Simulation summary

Sc2H2FBr3 in P3m1, +2.25% shear strain between [11-20] and [0001] | M06-SX | calculated bandgap energy 4.43 eV
NbPt14V in Imm2 | DFT-r2SCAN | mean atomic volume 15.3 Å³/atom
La3RuSn in Pm-3m | SCAN | heat of formation -0.57 eV/atom
CuNbS3 in R-3 | DFT (LDA) | mean atomic volume 16.9 Å³/atom
AsSb in C2/m | r2SCAN+rVV10 | density of states within about 0.2 eV of the Fermi energy 0.071 states/eV per atom
GeSe2 in Fdd2, strained +1.8% in shear between [100] and [010] | DFT-r2SCAN | electron effective mass m* 2.82 m0
TaIr2In in P4/mmm | PBEsol+SOC | density of states within about 0.2 eV of the Fermi energy 0.791 states/eV per atom
Mg6PtRh2 in P-3m1, +1% biaxial strain parallel to (0001) | PET-OMAD-S (machine-learned potential) | ΔE vs. the undeformed cell 1.976 meV per atom | mean in-plane stress (negative in compression) 1.877 GPa
monoclinic AlNbO4 | DFT-HSE06 | minimum distance from Nb to its nearest neighbors 1.780 Å | longest Nb bond length in the first coordination shell 2.305 Å
La2MnIr3As4 in P-4m2 | DFT-HSE06 | net magnetization 0.42 Bohr magnetons per atom
Hg3S2Te in Cc, P1 order | mBEEF (remark: doubtful: it includes the strain energy of another functional's geometry) | heat of formation -0.17 eV/atom
Co4Ni2Pd5Pt in P1, P1 ordering, 35% unlike pairs | r2SCAN+rVV10 | density of states within about 0.4 eV of the Fermi energy 0.853 states/eV per atom | electron spin polarization in an energy window around EF -64.67 % | largest local spin magnetic moment μ_spin 2.179 μB
AlBa2Mg4Sn3 in P-4m2 | DFT-r2SCAN | mean atomic volume 28.5 Å³/atom
CrRh in Pm-3m | DFT-r2SCAN | bulk modulus 195 GPa
C4H5BrN2O in P-1 | rVV10 | mean atomic volume 10.8 Å³/atom; vs experimental value: volume = 11.53 Å³/atom (293 K, diffraction)
ordered Al2Se2Te0.5S0.5 in Pmm2, +3% biaxial strain parallel to (100) | DFT-PBEsol | ΔE vs. the undeformed cell 8.597 meV per atom | mean in-plane stress (negative in compression) 1.674 GPa
Ag2AuSn in P3m1 | PET-OMat-S (machine-learned potential) | C11 78.65 GPa | C12 77.25 GPa | C13 61.44 GPa | C33 128.4 GPa | C44 7.16 GPa
LaNi2Ru3 in P6/mmm | DFT-PBEsol | bulk modulus 196 GPa
Cs2TlI3 in Immm | DFT-r2SCAN | electron effective mass m* 0.56 m0
AsRuSe in P2_1, +3% (001) biaxial strain, out-of-plane dimension fixed | DFT-HSE06 | calculated Eg^dir 1.803 eV | ΔE vs. the undeformed cell 35.42 meV per atom | mean in-plane stress (negative in compression) 10.27 GPa
SbAlO3 in Cm | DFT-r2SCAN | mean atomic volume 11.9 Å³/atom
Mo3Au in Pm-3n | DFT-PBEsol | heat of formation 0.13 eV/atom
NbS2Se2Sn in P-3m1, +0.5% biaxial strain parallel to (0001) | v2-sregTM | density of states within about 0.2 eV of the Fermi energy 0.377 states/eV per atom
antifluorite CMg2, uniaxially strained by -1% along [111] | DFT-HSE06 | calculated Eg^dir 2.362 eV | ΔE vs. the undeformed cell 0.657 meV per atom | applied uniaxial stress (σ > 0 for tension) -1.627 GPa
Ag2Cs2Se4Zr in C222, C222 ordering, 50% unlike pairs | PET-MAD-S 1.6+D3(BJ) (machine-learned potential) | energy measured from that of the C222 ordering with an unlike-pair fraction of 100% 29.19 meV per atom
CrN in I4/mmm | TASK | density of states within about 0.4 eV of the Fermi energy 0.277 states/eV per atom | largest local spin magnetic moment μ_spin 2.776 μB; vs experimental value: CrN (phase not stated): ordered moment = 2.4 μB (for Cr, 77 K)
Ba2BiK2Sb in P4mm | SCAN+rVV10 | mean atomic volume 48.9 Å³/atom
MgCrF5 in C2/c, spins parallel | r2SCANh | calculated bandgap energy 4.03 eV
La2Ni2O7 in Fd-3m | DFT-PBEsol | G_VRH 69.87 GPa | isotropic Young's modulus in the Voigt–Reuss–Hill (VRH) scheme 185.2 GPa | C11 247.4 GPa | C12 141.6 GPa | C44 84.17 GPa | VRH Poisson's ratio 0.325
AlAs3Ga2 in Cmc2_1, uniaxially strained by -1% along [100] | DFT-HSE06 | calculated bandgap energy 1.79 eV
ordered Mo0.75W0.25Te2 in Imm2 | MS2 | calculated Eg^dir 0.972 eV
AgTi2 in Cmmm | HISS | net magnetization 0.84 Bohr magnetons per atom